| Compound | Symmetry | System | Theory | Remark | Result | lab value |
|---|---|---|---|---|---|---|
| Au7Ag2In2 | C2/m, No. 12 | (110) face, 12.4 Å film | BLYP | doubtful: the cells may differ in a second way, such as a distortion that only some of them made, so their differences needn't come from the stated change | density of states within about 0.2 eV of the Fermi energy 0.365 states/eV per atom | - |
| LaZn2GaGe | Imm2 | (010) surface, 4.3 Å film | r²SCAN+SOC | - | density of states within about 0.2 eV of the Fermi energy 0.929 states/eV per atom | - |
| WIr2Ga | - | (110) thin film, about 10 Å thick, with In for the outermost Ga | HSE06 | - | density of states within about 0.2 eV of the Fermi energy 0.451 states/eV per atom | - |
| BaRhAg2In4 | R-3m, No. 166 | (11-20) face, 11.5 Å film | PBEsol | doubtful | density of states within about 0.2 eV of the Fermi energy 0.436 states/eV per atom | - |
| Hf4ZnInC2 | P-6m2, No. 187 | (11-20) face, 6.5 Å film | r2SCAN | - | density of states within about 0.2 eV of the Fermi energy 0.615 states/eV per atom | - |
| Cr3Rh4 | I4/mmm, No. 139 | (100) face, 5.3 Å film | r2SCAN | doubtful: the cells may differ in a second way, such as a distortion that only some of them made, so their differences needn't come from the stated change | density of states within about 0.2 eV of the Fermi energy 1.113 states/eV per atom | - |
| YGaI | P-3m1, No. 164 | - | optB88-vdW | - | density of states within about 0.2 eV of the Fermi energy 0.163 states/eV per atom | - |
| In2GaSb3 | C2/m, No. 12 | (110) face, 8.6 Å film | HISS | doubtful | density of states within about 0.2 eV of the Fermi energy 0.232 states/eV per atom | - |
| Pt4Pd4Zn | I4/mmm, No. 139 | (110) face, 5.8 Å film | PBEsol | - | density of states within about 0.2 eV of the Fermi energy 1.361 states/eV per atom | - |
| Mg2ScZn | P4mm, No. 99 | - | r2SCAN | - | density of states within about 0.2 eV of the Fermi energy 0.721 states/eV per atom; mean Fermi speed 4.201 10⁵ m/s | - |
| MoCu | P4/mmm | (110) surface, 3.6 Å film | LDA | - | density of states within about 0.2 eV of the Fermi energy 0.624 states/eV per atom | - |
| Y3CBi | P6_3/mmc, No. 194 | (10-10) face, 5.8 Å film | LDA | - | density of states within about 0.2 eV of the Fermi energy 1.068 states/eV per atom | - |
| Ti3Mo3Al2 | R32, No. 155 | - | HSE06 | - | density of states within about 0.2 eV of the Fermi energy 0.667 states/eV per atom | - |
| MnFeNiGa | F-43m, No. 216 | - | PBEsol | - | density of states within about 0.2 eV of the Fermi energy 0.619 states/eV per atom; mean Fermi speed 1.628 10⁵ m/s; spin polarization near the Fermi level 83.78 %; polycrystalline shear modulus in the Voigt-Reuss-Hill approximation 87.66 GPa; Young's modulus (Voigt–Reuss–Hill average) 230.8 GPa; elastic tensor component C11 262.2 GPa | - |
| CaScPt2Ga2 | P-3m1 | (11-20) surface, 4.4 Å film | HSE12s | - | density of states within about 0.2 eV of the Fermi energy 0.633 states/eV per atom | - |
| Sc5HfN4 | - | (100) thin film, about 13 Å thick (on the ordered crystal's own axes), with Al for the outermost Sc | r2SCAN | - | density of states within about 0.2 eV of the Fermi energy 0.439 states/eV per atom | - |
| UPtAl | P-62m, No. 189 | - | HSE06 | - | density of states within about 0.2 eV of the Fermi energy 0.440 states/eV per atom; spin polarization near the Fermi level 14.36 %; maximum atom-resolved spin moment 2.057 μ_B | ordered moment 1.16 μB (for U, 2 K, polarized neutron diffraction) |
| La3Ta2N6 | - | (101) film, about 12 Å thick, with Sb for the outermost Ta | HSE06 | - | density of states within about 0.2 eV of the Fermi energy 0.323 states/eV per atom | - |
| Ba3LaAg4 | P4/mmm, No. 123 | (110) face, 11.1 Å film | optB88-vdW | doubtful | density of states within about 0.2 eV of the Fermi energy 0.977 states/eV per atom | - |
| CaCu2Si | P6_3/mmc, No. 194 | (10-10) face, 10.5 Å film | HSE06 | doubtful | density of states within about 0.2 eV of the Fermi energy 0.337 states/eV per atom | - |
| Ti5PtZn2 | I4/mmm, No. 139 | (100) face, 5.7 Å film | HISS | - | density of states within about 0.2 eV of the Fermi energy 0.777 states/eV per atom | - |
| IrPtSi | F-43m | - | r²SCAN+D3(BJ)-ATM | - | density of states within about 0.2 eV of the Fermi energy 0.283 states/eV per atom; mean Fermi speed 10.95 10⁵ m/s | - |
| SrPd2Al | Pmmn, No. 59 | (100) face, 8.6 Å film | HSE06 | - | density of states within about 0.2 eV of the Fermi energy 0.306 states/eV per atom | - |
| Y4RuNi3 | P4/mmm | - | r2SCAN | - | density of states within about 0.2 eV of the Fermi energy 0.524 states/eV per atom | - |